formula  symmetry  case  method  remark  volume [Å³ per atom]  lab value
Cu₃Ge  P6̄m2  under biaxial strain of +0.75% in the (0001) plane  PET-OMat-S (machine-learned potential)  -  13.5  -
Ni₂Pt₃PdSi₃  Amm2  -  MACE-MPA-0 (machine-learned potential)  -  13.8  -
ZrGeSi₂O₈  Cmm2  -  RPBE  -  9.9  -
Zn₄GeSi₃P₈  P4̄  -  GGA-PBE  -  19.7  -
rock-salt ZnO  Fm-3m  -  LDA  -  9.3  ZnO (P63mc): volume 11.80 Å³/atom (diffraction)
CdSnGe2O7  C2  +2% uniaxial strain along [100]  GGA-PBEsol  -  13.0  -
Li₂PNbS₆  R3  under uniaxial strain of -1% in the [11̄00] direction  PET-MAD-S 1.6+D3(BJ) (machine-learned potential)  -  20.7  -
hcp Pd  P63/mmc  -1% biaxial strain in the (10-10) plane  PET-OMAD-S (machine-learned potential)  -  14.5  unstrained Pd (Fm-3m): volume 14.75 Å³/atom (diffraction)
PtPdSe₄  P2₁/c  -  GGA-PBEsol  -  21.9  -
rock-salt ZrC  Fm3̄m  -  GGA-PBEsol  -  12.8  volume 12.98 Å³/atom (298 K, diffraction)
MoSSe  P6̄m2  P6̄m2 chemical order, 5% hetero-pairs  PET-OMAD-S+D3(BJ) (machine-learned potential)  -  17.5  -
BaPCl  Cc  under biaxial strain of -1% in the (001) plane  r²SCAN  -  30.8  -
KLaSn2O6  P4/mmm  started as P4/mmm  MACE-MPA-0+D3(BJ) (machine-learned potential)  -  13.6  -
moschelite (HgI)  I4/mmm  under uniaxial strain of +1.5% in the [100] direction  BLYP+D3(BJ)  -  31.3  unstrained HgI (I4/mmm): volume 34.92 Å³/atom (150 K, diffraction)
GaP  Pa3̄  -  GGA-PBE  -  19.5  GaP (F-43m): volume 20.24 Å³/atom (diffraction)
BaCu₃Mn₄O₁₂  Im3̄  -  PBE+U  -  10.6  -
zinc-blende GaN  -  under biaxial strain of +2.4% in the (110) plane  GGA-PBEsol  -  11.8  unstrained GaN (P63mc): volume 11.52 Å³/atom (diffraction)
paraelectric LiTaO₃  -  -  r²SCAN  -  10.6  LiTaO3 (R3c): volume 10.57 Å³/atom (293 K, diffraction)
FeCo₃  Pmmm  under uniaxial strain of -1% in the [010] direction  GGA-PBEsol  -  10.6  -
ordered FeSe₀.₅Te₀.₅  P6̄m2  -  revPBE  doubtful  18.1  -
AlBSb₂  R3m  -  PET-MAD-S 1.6 (machine-learned potential)  -  23.6  -
ordered Hf₀.₅Zr₀.₅Se₂  Cmmm  -  GGA-PBEsol  -  25.6  -
RuCo₂Pt₂Si₁₀  I4mm  at p = 12 GPa  GGA-PBE  -  13.7  -
SnC2O6  C222  at 2.5 GPa  r²SCAN  -  10.1  -